DFT results

| formula | space group | system | observed | theory | remark | result |
|---|---|---|---|---|---|---|
| AgTiB | Cmcm, no. 63 | - | - | HSE06 | - | density of states N(E) averaged over approximately EF ± 0.2 eV 0.309 states/eV per atom |
| Ga₅N₃As₂ | R3m, no. 160 | (101̄0)-plane biaxial strain: +1% | - | PBEsol0 | - | E(ε) − E(0) 2.297 meV per atom; average in-plane stress (tensile positive) 2.579 GPa |
| Hg₂Li₂PSb | R3m, no. 160 | in the Li₂Cd₂PSb lattice | - | r2SCAN | - | density of states N(E) averaged over approximately EF ± 0.2 eV 0.063 states/eV per atom |
| BiAlS3 | P21/m | - | - | r2SCAN | without LO-TO splitting | ω_max(Γ) 431 cm-1 |
| cubic AlAs | - | - | volume 22.67 Å³/atom (diffraction) | WC | - | average volume per atom 23 Å³ per atom |
| 8H-SiC | P6₃mc, no. 186 | +1.5% [11̄00] uniaxial strain | unstrained SiC (phase not stated): static permittivity 10.2 (300 K) | r2SCAN | - | εs 10 |
| Nb₂BaO₆ | C2/m, no. 12 | - | - | PET-MAD-S 1.6 (machine-learned potential) | - | minimum optical phonon frequency ω_min at the Γ point (imaginary modes negative) 83.95 cm-1 |
| NbTaSi | Fmmm, no. 69 | - | - | vdW-DF3-opt1 | - | E_form -0.5 eV atom⁻¹ |